formula	space group	case	expt.	method	remark	result
monoclinic Pd₆Au₂Ag	C2/m, #12	-	-	PBEsol	-	bulk elastic modulus 187 GPa
orthorhombic Cr₂Co₃Ni₃S₈	F222, #22	-	-	OFR2	-	calculated bandgap energy 0.0 eV
HfZrVN3	Imm2	-	-	r2SCAN	-	unit-cell edge length a 3.195 Å; lattice constant b 4.469 Å; cell length c 9.408 Å; mass density 8.968 g cm⁻³; average distance from each atom to its closest neighbor 2.216 Å; shortest nearest-neighbor distance 2.190 Å
Nb2WMoSe8	P-6m2	neutral F interstitial, 36-atom cell, from the pure elements	-	HSE06+D3(BJ)	doubtful: it includes the strain energy of another functional's geometry	E_form -1.1 eV
trigonal Sc₂MnRh₃	P3̄m1, #164	-	-	PET-OMat-S (machine-learned potential)	-	cell volume per atom 16 Å³ per atom
(001)-oriented cubic MnSb₂ surface	Pa3̄, #205	d_slab = 9.7 Å	-	PBEsol	-	average DOS within approximately ±0.2 eV of the Fermi level 0.740 states/eV per atom; near-E_F spin polarization -40.16 %; maximum atom-resolved spin moment 2.782 Bohr magnetons
triclinic Ge₈SnSe₇	P1, #1	far configuration	-	HSE06	-	calculated HOMO-LUMO gap 0.000 eV
YSc2GaN4	Pm	-	-	HSE06	-	calculated largest gap near E_F 2.832 eV; calculated HOMO-LUMO gap 2.832 eV
rhombohedral ordered Ga₀.₂₅Al₀.₇₅N	R3m, #160	-	Ga0.25Al0.75N (alloy, wurtzite, P63mc): band gap 5.25 eV (film, 300 K, deep-UV photoluminescence)	r2SCAN	-	calculated largest gap near E_F 3.462 eV; calculated HOMO-LUMO gap 3.462 eV
tetragonal LaPtAuAl₂	P4/nmm, #129	-	-	PBEsol	-	cell volume per atom 20 Å³ per atom
thortveitite-type Sc₂Ge₂O₇	C2/m, #12	Ru replacing Ge, 1 of 6 replaced	-	r2SCAN	doubtful	calculated largest gap near E_F 2.200 eV
(010)-oriented orthorhombic Rb₂AgTaS₄ surface	Fddd, #70	d_slab = 10.1 Å	-	LDA	-	IP 4.8 eV
(010)-oriented orthorhombic TiNb₂Mo₃ surface	Cmm2, #35	d_slab = 11.3 Å	-	PBEsol	-	average DOS within approximately ±0.2 eV of the Fermi level 1.110 states/eV per atom
AgCu5	Cmmm	-	-	PBEsol	-	lowest optical phonon frequency at Γ (imaginary shown as negative) 122.1 1/cm
(010)-oriented orthorhombic Mo₂Si₃C₅ surface	Imm2, #44	d_slab = 15.3 Å	-	PBEsol	-	E_vac − E_F 5.1 eV
monoclinic Sr₃Au₂Al₇	C2/m, #12	In replacing Al (7-fold site), 1 of 21 replaced	-	r2SCAN	-	substitutional energy 0.0 eV
BaMg2Au2	I4/mmm	Li substituting for Au, 1 in 10	-	PBEsol	-	substitutional energy 1.4 eV
rhombohedral ordered GeSe₀.₅Te₀.₅	R3m, #160	neutral missing Te atom, supercell of 28 atoms	-	r2SCAN	-	calculated HOMO-LUMO gap 0.061 eV
(100)-oriented tetragonal Hf₂IrCo₂ surface	P4/mbm, #127	d_slab = 9.9 Å	-	LDA	-	near-E_F spin polarization -34.31 %; maximum atom-resolved spin moment 1.486 Bohr magnetons
tetragonal CoNi₂AgAl₄	P4/mmm, #123	neutral missing Ni atom, relative to the pure elements, supercell of 32 atoms	-	PBEsol	-	E_form 1.3 eV
B-Ta₂O₅	-	Te replacing Ta, 1 of 8 replaced	Ta2O5 (phase not stated): band gap 4.0 eV (n-type)	HSE06	-	calculated largest gap near E_F 2.289 eV; calculated HOMO-LUMO gap 0.000 eV
(100)-oriented monoclinic BaCoTe₂O₈ surface	C2/m, #12	d_slab = 8.4 Å	-	HLE16	-	maximum atom-resolved spin moment 1.958 Bohr magnetons
rhombohedral Nb₂VWC₃	R3m, #160	neutral Nb antisite on the W site, relative to the pure elements, supercell of 28 atoms	-	HSE06	doubtful: it includes the strain energy of another functional's geometry	E_form -2.0 eV
monoclinic MnPtSe₄	C2/m, #12	vanadium replacing Mn, 1 of 6 replaced	-	r2SCAN+rVV10	not the ground state; doubtful: the moment doesn't fit the electron count, so bands are partly filled on this k-mesh	calculated HOMO-LUMO gap 0.000 eV
tetragonal Na₂HgSe₂	I4/mmm, #139	neutral Hg antisite on the Se site, relative to the pure elements, supercell of 25 atoms	-	PBEsol	-	E_form 1.5 eV
YbNi2Si2	I4/mmm	-	-	r2SCAN	doubtful: the average over energy may be far from the value at the Fermi level itself, and can even change the other way	average DOS within approximately ±0.4 eV of the Fermi level 2.420 states/eV per atom
orthorhombic WSiGe	Amm2, #38	-	-	r2SCAN	doubtful: the cell and its end members may not have kept one structure	energy of mixing ΔE_mix (reference states: WSi₂ and WGe₂, both in space group Cmcm) 31.14 meV atom⁻¹
Cr3Si-type Nb₃Si	-	Mn replacing Nb, 1 of 24 replaced	-	r2SCAN-L	-	average DOS within approximately ±0.4 eV of the Fermi level 1.036 states/eV per atom
rhombohedral Y₂Ir₃Ga	R3̄m, #166	Al replacing Ga, 1 of 4 replaced	-	vdW-DF-cx	-	average DOS within approximately ±0.4 eV of the Fermi level 0.628 states/eV per atom
orthorhombic TaMoSi	Ima2, #46	-	-	r2SCAN	-	cell volume per atom 15 Å³ per atom
hexagonal SrMgCu₂	P6₃/mmc, #194	neutral missing Sr atom, relative to the pure elements, supercell of 32 atoms	-	LDA	doubtful: it includes the strain energy of another functional's geometry	E_form 2.8 eV
Pd₂Ni	-	(001) surface slab, thickness ≈ 12 Å, indexed as {110} in the underlying cubic cell, Cu substituted for the outermost Pd	-	HSE06	-	E_vac − E_F 4.3 eV